With PBE+D3(BJ), we obtain for ordered LiGaSe$_{1.5}$Te$_{0.5}$ (space group P3m1, trigonal) (remark: doubtful) an electronic density of states near the Fermi level (within about 0.2 eV) of 0.219 states/eV per atom.

With DFT (LDA), we obtain for ZrSnS$_4$ (space group P$\bar{3}$m1, trigonal) (remark: without LO-TO splitting) a maximum zone-center phonon frequency (no LO-TO splitting) of 360 1/cm.

Calculations on CdInAlO4 (space group R3m) with MACE-MPA-0+D3(BJ) (machine-learned potential) yield a bulk elastic modulus of 151 GPa.

Calculations on AlBNP (space group P-6m2) (+1.5% shear strain between [1-100] and [11-20]) with DFT (LDA) yield an elastic strain energy of 1.328 meV/atom and a shear stress τ of 2.042 GPa.

With revPBE, we obtain for ordered Ga$_{0.5}$Al$_{0.5}$NO$_4$ (space group C2, monoclinic) a calculated E$_g$ (direct) of 4.286 eV.

Calculations on LaZrNO2 (space group I212121) with SCAN yield a calculated E$_g$ (direct) of 2.873 eV. Measurements on LaZrNO2 (Pnma) find a band gap of 2.8 eV.

Calculations on ordered Zr$_{0.5}$Ti$_{0.5}$O$_2$ (space group I$\bar{4}$m2, tetragonal) with DFT-PBE yield a minimum optical phonon frequency ω$_{min}$ at the Γ point (imaginary modes negative) of -168.6 1/cm and a direction-averaged optical dielectric constant of 5.591.

Calculations on CO$_2$ (carbon dioxide) (space group P6$_2$22, hexagonal) with DFT-PBE yield a minimum optical phonon frequency ω$_{min}$ at the Γ point (imaginary modes negative) of -237.6 1/cm.

Calculations on GaInP2 (space group P3m1) with DFT (LDA) yield a volume of 22.1 A^3/atom.

Calculations on Hf$_3$Fe$_2$Si$_3$ (space group Cmcm, orthorhombic) with DFT-PBE yield a net spin moment of 0.00 μ_B/atom.

Calculations on ordered Zr$_{0.75}$Hf$_{0.25}$O$_2$ (space group P$\bar{4}$m2, tetragonal) (-1% (001) biaxial strain) with DFT-PBEsol yield an elastic strain energy of 4.354 meV/atom and an avg. in-plane stress (+ = tension) of -5.999 GPa.

With optB88-vdW, we obtain for HfTa2Ge6 (space group C222) (-2% biaxial strain in the (100) plane) an electronic density of states near the Fermi level (within about 0.2 eV) of 0.260 states/eV per atom.

Calculations on a sheet of SnS with DFT-HSE06 yield a calculated band gap of 1.50 eV.

With DFT-PBEsol, we obtain for NiAs-type palladium antimonide an electronic density of states near the Fermi level (within about 0.2 eV) of 0.438 states/eV per atom and a mean Fermi velocity ⟨v$_F$⟩ of 8.186 10⁵ m/s.

Calculations on Ni$_3$Au$_4$ (space group Cm, monoclinic) (ferromagnetically ordered) with DFT (LDA) yield an electronic density of states near the Fermi level (within about 0.4 eV) of 1.195 states/eV per atom, a spin polarization near the Fermi level of -31.77 % and a maximum atom-resolved spin moment of 0.435 μB.

Calculations on TaNb2WRu2 (space group P4mm) with SevenNet-l3i5 (machine-learned potential) (remark: without LO-TO splitting) yield a maximum zone-center phonon frequency (no LO-TO splitting) of 168 1/cm.

Calculations on Fe4O5 (space group Cmcm) with DFT-PBE (remark: not the ground state) yield a maximum atom-resolved spin moment of 3.600 μB.

Calculations on YTaBr$_7$Cl (space group P1, triclinic) with r2SCANh yield a calculated E$_g$ (direct) of 2.399 eV.

Calculations on GaVCGe (space group P3m1, trigonal) with PET-OMat-S (machine-learned potential) yield a bulk elastic modulus of 98 GPa.

With DFT-PBE, we obtain for ordered Hf$_{1.5}$Ti$_{0.5}$AlC (space group P3m1, trigonal) (remark: doubtful: it includes the strain energy of another functional's geometry) a formation energy from the elements of -0.72 eV per atom.

With DFT-PBEsol, we obtain for SnTiO$_2$Se (space group Pmm2, orthorhombic) a volume of 17.2 A^3/atom.

Calculations on Co$_2$C (dicobalt carbide) (space group Pnnm, orthorhombic) (+2.4% (001) biaxial strain) with DFT-PBE yield an electronic density of states near the Fermi level (within about 0.2 eV) of 1.010 states/eV per atom, an elastic strain energy of 12.51 meV/atom and an avg. in-plane stress (+ = tension) of 8.662 GPa.

With PET-MAD-S 1.6+D3(BJ) (machine-learned potential), we obtain for a two-dimensional crystal of GaSe (gallium selenide) a minimum optical phonon frequency ω$_{min}$ at the Γ point (imaginary modes negative) of 53.17 1/cm.

With MACE-MPA-0 (machine-learned potential), we obtain for SnGe2SiO8 (space group Pmmm) (+0.75% biaxial strain in the (001) plane) a volume of 10.2 A^3/atom.

Calculations on B2 MgY with DFT-PBE yield an elastic-constant Debye temperature T$_D$ of 273.4 K.

Calculations on ScMg$_3$ (space group Pm$\bar{3}$m, cubic) (lattice parameters set to ScIn$_3$ values) with PET-OMat-S (machine-learned potential) yield a bulk elastic modulus of 40 GPa.

With DFT-PBEsol, we obtain for GeBi$_2$Se$_2$Te$_2$ (space group Imm2, orthorhombic) a calculated density of 7.152 g/cm^3, an average nearest-neighbor distance of 2.776 Å, a lattice parameter along the a axis of 5.915 Å, a unit-cell edge length b of 5.980 Å and a cell length c of 11.87 Å.

With DFT-PBE, we obtain for Pb$_2$SiO$_4$ (lead orthosilicate) (space group I4/mmm, tetragonal) a volume of 13.4 A^3/atom. Experiment gives Pb2SiO4 (C2) a volume of 16.01 Å³/atom (diffraction).

Calculations on Mg$_3$Hg$_3$Se$_5$S (space group Cm, monoclinic) (+1.5% (001) biaxial strain) with DFT-PBE yield an elastic strain energy of 3.178 meV/atom and an avg. in-plane stress (+ = tension) of 1.214 GPa.

With DFT-PBEsol, we obtain for NiCu7In4 (space group P-3m1) (at 8 GPa) a calculated band gap of 0.00 eV.

Calculations on K5NaSe3 (space group P-62m) with revPBE+D3(BJ) yield a formation energy from the elements of -0.97 eV per atom.

With PET-OMAD-S (machine-learned potential), we obtain for CuZr (space group Cm) (+1% biaxial strain in the (010) plane) a volume of 17.0 A^3/atom.